Simulation summary

HSE12s predicts that MgBe2Zn3Te6 (P3m1) has a calculated smallest direct gap of 2.662 eV. TASK gives HfO2 (hafnium oxide) (Pmn2_1) (under +3.38% shear between [100] and [010]) (remark: doubtful) a hole mass (harmonic mean over directions) of 3.017 m_e. vdW-DF3-opt2 predicts that As4GeS8 (F-43m) (under 3 GPa) has a volume of 21.2 Å³/atom. vdW-DF-C09 predicts that Ba2SrNb3O9 (Cmmm) has a volume of 13.5 Å³/atom. RPA@r²SCAN gives Sc2CI2 (R-3m) (initial space group R-3m) an energy relative to the P-3m1 structure of -6.30 meV/atom. HSE06 gives ZrO2 (Pca21) (-3% biaxial strain in the (010) plane) a calculated smallest direct gap of 5.869 eV, a hole mass (harmonic mean over directions) of 1.994 m_e, an energy relative to the unstrained cell of 27.11 meV/atom and a mean in-plane stress, positive in tension of -12.81 GPa. Measurements on unstrained ZrO2 (monoclinic, P21/c) find a smallest direct gap of 5.3 eV (electron energy loss spectroscopy). r²SCAN predicts that Fe3Co4Si (I4_1/amd) has a volume of 11.2 Å³/atom. SevenNet-l3i5 (machine-learned potential) predicts that TiInF6 (R-3) (remark: doubtful: it relaxed to a cell whose proportions differ from the given one's by over 8%) has a volume of 18.9 Å³/atom. MS-PBEl predicts that SrRh4P3 (P4/mmm) has a volume of 16.7 Å³/atom. r²SCAN gives Cu2SiSe3 (Cc) (biaxially strained by +2.25% in the (010) plane) a lattice constant a of 6.827 Å, a lattice constant b of 11.55 Å, a lattice constant c of 6.829 Å, a density of 5.099 g/cm³, a mean distance to the nearest neighbour of 2.334 Å and a shortest distance from Si to its first shell of neighbours of 2.270 Å. Experiment gives Cu2SiSe3 (Cc) a = 6.669, b = 11.797, c = 6.633 Å (single crystal, single-crystal X-ray diffraction, on the paper's own axes). Experiment gives unstrained Cu2SiSe3 (β, monoclinic, Cc) a density of 5.15 g/cm³. vdW-DF-C09 predicts that Sn2MgO3 (P2_1/m) has a calculated smallest direct gap of 1.180 eV. PBEsol gives KTmSe2 (R-3m) a formation energy of -1.58 eV/atom.